DFT results

[PBE] ordered Sc0.75In0.25N (Pm-3m, #221), -2.4% biaxial strain in the (001) plane, other dimensions held: lowest zone-center optical phonon frequency (negative if imaginary) = 154.1 cm-1
[PBE] ordered Ta0.75Nb0.25Si (Pmmm, #47): N(E) within ~0.2 eV of EF = 0.590 states/eV per atom
[PBEsol] ScYGa2N4 (Pm, #6), on the lattice of ScInGa2N4: hole conductivity effective mass (directional harmonic mean) = 2.370 m₀
[r2SCAN] FeNiN (P4/mmm), +1% biaxial strain in the (001) plane: N(E) within ~0.2 eV of EF = 0.600 states/eV per atom, Fermi velocity averaged over the Fermi surface = 3.017 10⁵ m/s, spin polarization ratio near the Fermi energy = -17.53 %, maximum site-projected spin moment = 2.899 Bohr magnetons
[r2SCAN] AlPO4 (aluminum phosphate) (I-4, #82): average volume per atom = 15.4 Å3/atom [observed: AlPO4 (P3121): volume 12.89 Å³/atom (diffraction)]
[PET-OMAD-S (machine-learned potential)] Ta2NbW3 (Cmmm), -1% biaxial strain in the (001) plane: average volume per atom = 16.4 Å3/atom
[MACE-MPA-0 (machine-learned potential)] Ti2W2RuCu3 (I4mm, #107): lowest zone-center optical phonon frequency (negative if imaginary) = 42.76 cm-1
[PBEsol] SrY2CoO5 (Immm, #71) (remark: doubtful: the k-mesh, or the interpolation on it, may be too coarse): maximum site-projected spin moment = 1.703 Bohr magnetons
[PBEsol] Ge3SiC (R3m, #160): unit-cell edge length a = 3.673 Å, c-axis lattice parameter = 45.62 Å, density ρ = 4.823 g/cc, average nearest-neighbor distance = 2.163 Å, shortest Ge–neighbor distance in the first coordination shell = 1.983 Å, first-shell Ge bond distance (max.) = 2.448 Å
[PBEsol] LuScTa2O8 (P2, #3), -1% uniaxial strain along [001]: computed bandgap energy = 4.14 eV
[rev-vdW-DF2] TaMo3S5Se3 (P3m1, #156): average volume per atom = 19.2 Å3/atom
[PBE] Ga3P2Sb (I-4m2, #119): Voigt–Reuss–Hill shear modulus = 40.08 GPa, Hill Young's modulus EH = 99.74 GPa, C11 = 126.9 GPa, C12 = 22.76 GPa, C13 = 45.70 GPa
[PBE] HfZrS4 (Pc): density ρ = 5.346 g/cc, average nearest-neighbor distance = 2.539 Å, unit-cell edge length a = 6.154 Å, unit-cell parameter b = 6.371 Å, c-axis lattice parameter = 6.399 Å, lattice parameter β (conventional cell) = 99.81 deg
[PBEsol] CrNbTe4, atomically thin sheet: magnetic moment per atom = 0.41 μB per atom
[MACE-MPA-0 (machine-learned potential)] vacancy-ordered double perovskite cesium zirconium iodide: ΔHf = -1.44 eV per atom
[r2SCAN] Au2CuSn3 (Cm, #8), -3% biaxial strain in the (010) plane: first-shell Au bond distance (max.) = 2.954 Å, (010) out-of-plane strain = 3.557 %